{"formula": "Mn3FePd4", "sg": "P4/mmm", "xc": "DFT-PBEsol", "remark": "not the ground state", "elastic constant C44 [GPa]": 97.20, "Poisson's ratio (Hill average)": 0.326, "longitudinal speed of sound in a polycrystal [km/s]": 5.117, "transverse speed of sound in a polycrystal [km/s]": 2.602, "elastic Debye temperature [K]": 359.4}
{"formula": "AlRhIrMg", "sg": "F-43m, cubic", "xc": "SOGGA", "bulk modulus [GPa]": 194}
{"formula": "In3Rh4Sc", "sg": "R-3m, rhombohedral", "xc": "PET-OMat-S (machine-learned potential)", "volume [Å³ per atom]": 17}
{"formula": "ZrPb2O2Se2", "sg": "I4/mmm, tetragonal", "case": "ε = +3% along [110], all other strain components zero", "xc": "DFT-HSE06", "mean distance to the nearest neighbour [Å]": 2.568, "shortest distance from Pb to its first shell of neighbours [Å]": 3.027, "longest distance from Pb to its first shell of neighbours [Å]": 3.184}
{"formula": "LaNiGe", "sg": "P63/mmc", "xc": "DFT-PBEsol", "formation energy [eV per atom]": -0.7}
{"formula": "Cu9NiPt2", "sg": "Cmmm, orthorhombic", "case": "under biaxial strain of +1.5% in the (001) plane", "xc": "WC", "density of states within about 0.4 eV of the Fermi level [states/eV per atom]": 0.582}
{"formula": "rock-salt HgS", "sg": "Fm-3m", "xc": "HSE12s", "volume [Å³ per atom]": 21, "measured": "HgS (F-43m): volume 25.05 Å³/atom (diffraction)"}
{"formula": "Ta2LaGe2", "sg": "I4/mmm, tetragonal", "xc": "DFT-PBEsol", "density of states within about 0.2 eV of the Fermi level [states/eV per atom]": 0.331}
{"formula": "Zr2WHfSi4", "sg": "Pmm2, orthorhombic", "xc": "DFT-PBEsol", "density of states within about 0.2 eV of the Fermi level [states/eV per atom]": 0.511}
{"formula": "zinc monoselenide", "sg": "R3m, rhombohedral", "case": "under biaxial strain of +0.5% in the (0001) plane", "xc": "DFT-r2SCAN", "hole mass (harmonic mean over directions) [m_e]": 0.297, "energy relative to the unstrained cell [meV/atom]": 0.408, "mean in-plane stress, positive in tension [GPa]": 0.658, "measured": "unstrained ZnSe (phase not stated): hole mass 0.6 m_e (300 K, zincblende and wurtzite not distinguished)"}
{"formula": "Fe3As", "sg": "Pm-3m, cubic", "xc": "optB88-vdW", "density of states within about 0.2 eV of the Fermi level [states/eV per atom]": 0.997, "mean Fermi velocity [10⁵ m/s]": 2.871, "spin polarisation near the Fermi level [%]": -21.69, "shear modulus (Hill average) [GPa]": 41.92, "Young's modulus (Hill average) [GPa]": 113.1, "elastic constant C11 [GPa]": 152.0}
{"formula": "lead manganese tungstate", "sg": "C2/m, monoclinic", "case": "UUD spin structure", "xc": "DFT-PBEsol", "largest spin moment on one atom [μB]": 4.337, "energy relative to the parallel start [meV per Mn atom]": -24.34}